Compound	Symmetry	Case	Functional	Remark	Result	lab value
Mn₃ClF₅	Cm, no. 8	-	r²SCANh	-	theoretical lowest direct bandgap 4.03 eV; mass density 3.80 g cm⁻³; energy relative to competing phases 36 meV per atom	-
MnFeNi₂B₄	Imm2, no. 44	-	r²SCAN	-	magnetic moment 0.00 Bohr magnetons per atom	-
BeAlBS₄	I-4, no. 82	-	r²SCAN	-	high-frequency dielectric constant ε_∞ (r2SCAN) 5.38	-
PbGeS₂	P2₁/c, no. 14	temperature: 600, bands: hse06, carriers: electrons, doping: 19	perturbation theory (r²SCAN)	-	ε_∞ (AMSET input) 10.6	-
CsBiSb	C2/m	-	r²SCAN+rVV10	-	mass density 5.81 g cm⁻³; E_coh per atom 2.43 eV/atom	-
RbNbSe₂	P6₃/mmc, no. 194	-	HSE	-	theoretical energy band gap 1.20 eV	-
Li3Se4	C2	-	r²SCAN+rVV10	-	bulk elastic modulus 29 GPa	-
Mg2NiO3	Immm	-	r²SCAN+U	-	maximum on-site magnetic moment 1.68 Bohr magnetons; net magnetization 0.00 T; FM stabilisation energy against the most favourable competing order -47 meV per magnetic atom	-
Sc2OSe2	C2/m	(201) surface	r²SCAN+rVV10	-	γ_surf 0.60 J m-2	-
Li₃Y₄MgSn₄Bi₄	P-4m2, no. 115	-	r²SCAN+rVV10	-	magnetic moment 0.00 Bohr magnetons per atom	-
TiSnO₃	I4, no. 79	-	r²SCAN	-	mass density 4.88 g cm⁻³; energy relative to competing phases 44 meV per atom; E_coh per atom 5.81 eV/atom	-
RhPS	R3	-	HSE	-	theoretical energy band gap 2.29 eV	-
LaCuO₂	P6₃/mmc, no. 194	-	PBEsol, at 300 K with vibrations	-	vibrationally corrected PBEsol equilibrium volume at 300 K 17.78 Å³ per atom	LaCuO2 (R-3m): volume = 18.10 Å³/atom (diffraction)
Y6IrO12	R-3	-	Boltzmann equation in r²SCAN	without scattering by spins	ratio of largest to smallest principal lattice thermal conductivity at 300 K from the phonon Boltzmann equation at the r²SCAN level 1.26; 300 K lattice thermal conductivity (LTC) in the lowest-κ direction from r2SCAN Boltzmann transport calculations 5.06 W m-1 K-1; mean κ_lat at T = 300 K obtained by solving the phonon Boltzmann equation with r2SCAN force constants 5.49 W m-1 K-1	-
Cs₂SmReN₄	Pmn2₁, no. 31	-	r²SCAN	4f moments left out	magnetic moment 0.00 Bohr magnetons per atom	-
ScAsS₃	Pnma, no. 62	-	HSE	-	theoretical energy band gap 1.71 eV	-